{"compound": "CoPtNi", "space_group": "P3m1", "system": "under biaxial strain of +3% in the (11-20) plane", "method": "r2SCAN", "total magnetic moment per atom [μB/atom]": 0.99}
{"compound": "dimanganese nitride", "space_group": "Pbcn", "system": "FM", "method": "r2SCAN", "total magnetic moment per atom [μB/atom]": 1.69}
{"compound": "Ag2UF6", "space_group": "P-62m", "method": "PBEsol", "total magnetic moment per atom [μB/atom]": 0.22}
{"compound": "CaNiF5", "space_group": "Immm", "method": "HSE06", "total magnetic moment per atom [μB/atom]": 0.00}
{"compound": "CsCl-type RhFe", "system": "lattice fixed to that of RhGa", "method": "PBEsol", "total magnetic moment per atom [μB/atom]": 2.11, "experimental value": "unstrained RhFe (CsCl-type, Pm-3m): saturation moment per atom 1.85 μB (polycrystal, 52.0 at.% Rh; high-temperature ferromagnetic phase, extrapolated to 0 K, magnetization)"}
{"compound": "VWO4", "space_group": "Pmc21", "method": "PBEsol+U", "total magnetic moment per atom [μB/atom]": 0.34}
{"compound": "CoPt3", "space_group": "Pm-3m", "system": "parallel spin configuration", "method": "MS0", "total magnetic moment per atom [μB/atom]": 0.77, "experimental value": "Co0.25Pt0.75 (Pm-3m): saturation moment per atom 0.7 μB"}
{"compound": "Y2Mo2O7 pyrochlore", "system": "under biaxial strain of -1% in the (001) plane", "method": "PBEsol", "total magnetic moment per atom [μB/atom]": 0.36}
{"compound": "Fe5Si", "space_group": "P-3m1", "method": "WC", "total magnetic moment per atom [μB/atom]": 1.58}
{"compound": "VHfTaSe6", "space_group": "R3", "method": "r²SCAN+D3(BJ)", "total magnetic moment per atom [μB/atom]": 0.23}
{"compound": "MgIrRuFeC", "space_group": "Pmmm", "method": "PBEsol", "remark": "not the ground state", "total magnetic moment per atom [μB/atom]": 0.36}
{"compound": "Mo2VSe4Te2", "space_group": "P3m1", "method": "optPBE-vdW", "total magnetic moment per atom [μB/atom]": 0.11}